DFT results

Calculations on Cd2Ge2P3Sb [C2] with HISS+SOC yield an atomic volume of 24.0 Å^3/atom.
Calculations on tetragonal Ge13C [I-4m2, tetragonal] with r²SCAN yield an atomic volume of 21.1 Å^3/atom.
With PET-OMAD-S (machine-learned potential), we obtain for hexagonal aluminum diboride [P6/mmm, hexagonal] an atomic volume of 8.5 Å^3/atom.
With LDA, we obtain for cubic tungsten dioxide [Fm-3m, cubic] ((001)-plane biaxial strain: +1%) an atomic volume of 9.6 Å^3/atom. When unstrained WO2 (P21/c) is measured, the volume is 11.09 Å³/atom (diffraction).
Calculations on rhombohedral Mg4Rh3Ni [R-3m, rhombohedral] with PBEsol yield an atomic volume of 14.4 Å^3/atom.
Calculations on orthorhombic calcium orthostannate [Pbam, orthorhombic] ((001)-plane biaxial strain: +3%) with PET-MAD-S 1.6 (machine-learned potential) yield an atomic volume of 13.6 Å^3/atom. In experiments on unstrained Ca2SnO4 (Pbam), the volume is 13.02 Å³/atom (diffraction).
Calculations on rhombohedral Mg2Zn3Se4Te [R3m, rhombohedral] (-2.4% strain applied along the [1-100] axis) with SevenNet-l3i5 (machine-learned potential) yield an atomic volume of 26.0 Å^3/atom.
With PET-OMat-S (machine-learned potential), we obtain for tetragonal LaYO2Te [I4mm, tetragonal] an atomic volume of 21.0 Å^3/atom.
With PET-OMat-S (machine-learned potential), we obtain for tetragonal ordered Ba0.5Ca1.5La [P4/mmm, tetragonal] an atomic volume of 44.1 Å^3/atom.
With PET-MAD-S 1.6+D3(BJ) (machine-learned potential), we obtain for L21 TaFe2Al (at 16 GPa) an atomic volume of 11.7 Å^3/atom.
Calculations on RbAu3Si [R3m] with r²SCAN yield an atomic volume of 23.4 Å^3/atom.
With HSE06+D3(BJ), we obtain for monoclinic ZnAsS3 [C2/m, monoclinic] an atomic volume of 19.9 Å^3/atom.
With PET-OMat-S (machine-learned potential), we obtain for tetragonal Ba2MgS2Br2 [I4/mmm, tetragonal] an atomic volume of 30.1 Å^3/atom.
With rMS-RPBEl, we obtain for cubic Cu3AsS4 [P-43m, cubic] ((001)-plane biaxial strain: +0.8%) an atomic volume of 18.8 Å^3/atom. Experiment gives unstrained Cu3AsS4 (Pmn21) a volume of 18.37 Å³/atom (diffraction).
Calculations on tetragonal Ba2TaO4 [I4/mmm, tetragonal] (at 2 GPa) with TM yield an atomic volume of 15.7 Å^3/atom.
Calculations on monoclinic YHSeS [Pm, monoclinic] with optB88-vdW yield an atomic volume of 22.9 Å^3/atom.
With r2SCAN+rVV10, we obtain for Sn2PbGeSe2Te2 [Pm] (-0.8% biaxial strain in the (001) plane) an atomic volume of 28.9 Å^3/atom.
Calculations on tetragonal CuSbN2 [I-42d, tetragonal] with PET-OMAD-S (machine-learned potential) yield an atomic volume of 13.1 Å^3/atom.
With WC, we obtain for hexagonal tungsten dinitride [P-6m2, hexagonal] an atomic volume of 9.5 Å^3/atom. Measurements on WN2 (R-3m) find a volume of 13.18 Å³/atom (diffraction).
With HSE12, we obtain for SrSn2Ge2 [P-3m1] an atomic volume of 28.0 Å^3/atom.
With PBEsol, we obtain for orthorhombic Zr3NbTi4Ge4 [Amm2, orthorhombic] an atomic volume of 17.1 Å^3/atom.
With PBEsol, we obtain for rhombohedral Ba2AuO2F [R-3m, rhombohedral] an atomic volume of 21.8 Å^3/atom.
Calculations on tetragonal ordered Ga0.75Al0.25P [P-4m2, tetragonal] with GFN1-xTB (tight binding) yield an atomic volume of 22.2 Å^3/atom.
Calculations on D0a TiCu3 (-3% strain applied along the [010] axis) with PBEsol yield an atomic volume of 12.3 Å^3/atom.